lanthanum uranium oxide (LaU$_{2}$O$_{6}$) in #4 was studied in HSE06, where its calculated bandgap equals 1.76 eV.
LaMgPd$_{2}$Zn$_{2}$ intermetallic in #164 was studied in r2SCAN, where its calculated bandgap equals 0.00 eV.
C4 N4 Pt1 Tl2 in #14 was studied in HSE06, where its calculated bandgap equals 3.37 eV.
Within r²SCAN+rVV10, C16H20N8O8Zn in P-1 is found to have a calculated bandgap of 3.16 eV.
Within GW (G0W0@r²SCAN), Ba3Zn3(TeO6)(PO4)2 in P321 is found to have a calculated bandgap of 5.90 eV.
Within r2SCAN, Ti5AlSn3 in P63/mcm is found to have a calculated bandgap of 0.00 eV.
BaBe2CdH8 in P-3m1 was studied in HSE06, where its calculated bandgap equals 4.58 eV.
barium strontium titanium nitride (BaSrTi$_{2}$N$_{4}$) in #99 was studied in r2SCAN, where its calculated bandgap equals 1.12 eV.
Within HSE06, SrCo(SO4)2 in R-3 is found to have a calculated bandgap of 5.05 eV.
Within HSE06, lithium lead nickel oxide (LiPb$_{2}$NiO$_{6}$) in #1 is found to have a calculated bandgap of 1.37 eV.
Within r²SCAN+rVV10, Na6 P1 Sb1 in #187 is found to have a calculated bandgap of 0.78 eV.
Within r2SCAN, NiPd$_{12}$Au$_{6}$ intermetallic in #148 is found to have a calculated bandgap of 0.00 eV.
CuNbTe2 in P21/m was studied in HSE06, where its calculated bandgap equals 0.00 eV.
Within HSE06, Co1 H2 O6 Pu1 in #2 is found to have a calculated bandgap of 2.65 eV.
copper cadmium bromide (CuCdBr$_{4}$) in #14 was studied in r²SCAN+rVV10, where its calculated bandgap equals 0.84 eV.
Ag2CuAlTe4 in I-4 was studied in HSE06, where its calculated bandgap equals 0.00 eV.
Na4CdZnSi4O12 in C2 was studied in HSE06, where its calculated bandgap equals 5.24 eV.
Within HSE06, cesium mercury cadmium fluoride (Cs$_{2}$Hg$_{3}$CdF$_{12}$) in #166 is found to have a calculated bandgap of 0.00 eV.
hafnium rhodium germanide (HfRh$_{5}$Ge) in #123 was studied in r2SCAN, where its calculated bandgap equals 0.00 eV.
Cl4 Fe1 H4 N1 in #88 was studied in HSE06, where its calculated bandgap equals 3.64 eV.
copper chromium oxide (Cu$_{6}$CrO$_{8}$) in #225 was studied in HSE06, where its calculated bandgap equals 1.87 eV.
Within r2SCAN, Sc$_{12}$PdIn$_{3}$ intermetallic in #123 is found to have a calculated bandgap of 0.00 eV.
Cl1 Cs1 Mn2 O7 V2 in #28 was studied in r²SCAN+U, where its calculated bandgap equals 2.19 eV.
cesium tungsten fluoride (Cs$_{3}$WF$_{8}$) in #121 was studied in r²SCAN+U, where its calculated bandgap equals 3.53 eV.
Within HSE06, Tl3PmHo2Se6 in C2/m (remark: 4f levels left out) is found to have a calculated bandgap of 1.71 eV.
Within HSE06, NaPbSI in R3m is found to have a calculated bandgap of 2.92 eV.
α-P$_{4}$S$_{3}$I$_{2}$ was studied in r²SCAN+rVV10, where its calculated bandgap equals 2.23 eV.
Measurements on C18H10Cl2O2S2 (P-1) find an optical gap of 2.08 eV (295 K, optical spectroscopy). C18H10Cl2O2S2 in P-1 was studied in r²SCAN+rVV10, where its calculated bandgap equals 1.41 eV.
Within HSE06, C$_{11}$H$_{12}$O$_{5}$ in #1 is found to have a calculated bandgap of 4.59 eV.
Cr2Rh3Zn in Pmmm was studied in r2SCAN, where its calculated bandgap equals 0.00 eV.
Ag6 Cl1 F3 Mo2 O7 in #156 was studied in HSE06, where its calculated bandgap equals 3.14 eV.
Within HSE06, LaBeThN3 in P21/m is found to have a calculated bandgap of 1.33 eV.